According to HSE12s, the (11-20) surface of Sc4PtNi3 in R-3m (11.2 Å film) has a calculated bandgap of 0.0 eV.
According to PET-OMat-S (machine-learned potential), the NiPd5(110) surface in P4/mmm (5.8 Å film) has a surface formation energy of 1.6 J m⁻².
According to HSE, Hf(Ti)^{0} in Zn3Ti2Hf in P4/mmm (24-atom cell, from the pure elements) (remark: doubtful: it includes the strain energy of another functional's geometry) has a formation energy of 0.0 eV.
At the GGA-PBEsol level, the Al5Rh2Hf(100) surface in I4/mmm (4.1 Å film) shows a surface formation energy of 2.1 J m⁻².
According to HSE, Se(Bi) (site 2 of 2) in barium bismuthate in R3 (1 in 8) has a doped-site bond distance d_avg, averaged over the 6 nearest neighbours of 2.313 Å and a change in average atomic volume of 3.998 %.
At the PET-OMat-S (machine-learned potential) level, AlV4MgC2 in P-6m2 shows a compression modulus of 130 GPa.
According to B3PW91, ordered SiS0.5Se1.5 in Cm has a calculated largest eigenvalue gap in the neighborhood of the Fermi level of 3.329 eV and a calculated E_LUMO − E_HOMO of 3.329 eV.
According to OFR2, Al(Cu)^{0} (13-fold site) in Al4Cu2AgIr in P3m1 (32-atom cell, from the pure elements) (remark: doubtful: it includes the strain energy of another functional's geometry) has a formation energy of 0.3 eV.
At the PET-OMat-S (machine-learned potential) level, TiTa2NbC4 in I-4m2 shows an elastic modulus C44 of 144.2 GPa, a Poisson's ratio from the Hill-averaged bulk and shear moduli of 0.251, an aggregate compressional wave velocity VP of 7.162 km s⁻¹, a S-wave velocity of the polycrystalline material of 4.128 km s⁻¹ and a ΘD (elastic) of 612.5 K.
According to MS0, K2SCl6 in Fm-3m has an atomic volume of 26 Å3/atom.
At the GGA-PBEsol level, the CuAgCs2Br6(100) surface in I4/mmm (11.1 Å film) shows a CBM depth below vacuum of 5.8 eV.
At the MACE-MPA-0 (machine-learned potential) level, HfNb2TiO8 in Imm2 shows a lowest optical phonon frequency at Γ (imaginary shown as negative) of 68.73 cm^-1.
According to DFT-LDA, Ta2TiGe6 in C222 (remark: doubtful: it includes the strain energy of another functional's geometry) has a formation energy from the elements of -0.4 eV per atom.
At the PBEsol+U level, the (0001) surface of Li2NiO2 in P-3m1 (4.9 Å film) shows a CBM depth below vacuum of 0.6 eV.
At the DFT-LDA level, the GaCuZr(11-20) surface in P-6m2 (6.2 Å film) shows an electronic DOS in a window of about ±0.2 eV centered on the Fermi energy of 0.810 states/eV per atom.
According to r2SCAN+SOC, Ni substituting for Ru (site 4 of 6) in MoRu5 in P-6m2 (10% Ni) has an electronic DOS in a window of about ±0.4 eV centered on the Fermi energy of 0.932 states/eV per atom.
At the HSE level, v(Pt)^{0} (8-fold site) in Pt3HfY2Si4 in P-4m2 (30-atom cell) shows an electronic DOS in a window of about ±0.4 eV centered on the Fermi energy of 0.267 states/eV per atom.
At the r²SCAN level, O(i)^{0} in Cs4O5At in I4 (30-atom cell, from the pure elements) shows a formation energy of 1.8 eV.
At the BEEF-vdW level, Y(i)^{0} in Al2GaY in P4/mmm (32-atom cell) shows an electronic DOS in a window of about ±0.4 eV centered on the Fermi energy of 0.430 states/eV per atom.
According to mBEEF, Ag(Ni) in AuNiPdMn in I-4m2 (1 in 8) (remark: doubtful) has an electronic DOS in a window of about ±0.4 eV centered on the Fermi energy of 0.487 states/eV per atom, a spin polarisation near the Fermi level of -1.52 % and a max. atomic spin moment ms of 4.134 μ_B.
According to DFT-LDA, Si(Ge) in Cr3GeC in Cmcm (1 in 6) has an electronic DOS in a window of about ±0.4 eV centered on the Fermi energy of 1.020 states/eV per atom, a spin polarisation near the Fermi level of 4.45 % and a max. atomic spin moment ms of 0.876 μ_B.
At the GGA-PBEsol level, the (100) surface of AlB2P2As in C2 (5.1 Å film) shows a work function φ of 4.9 eV.
According to r2SCANh, Si substituting for Mo in MoO3-II in P21/m (1 in 8) has a calculated largest eigenvalue gap in the neighborhood of the Fermi level of 2.040 eV, a calculated E_LUMO − E_HOMO of 2.040 eV, a cell spin magnetic moment of 2 μ_B and a max. atomic spin moment ms of 1.068 μ_B. As measured, undoped MoO3 (orthorhombic, Pnma) has a band gap of 3.03 eV (powder, UV-vis diffuse reflectance).
At the GW (G₀W₀@r2SCAN) level, the (010) surface of CuInSTe in Cc (8.2 Å film) shows a calculated bandgap of 1.9 eV.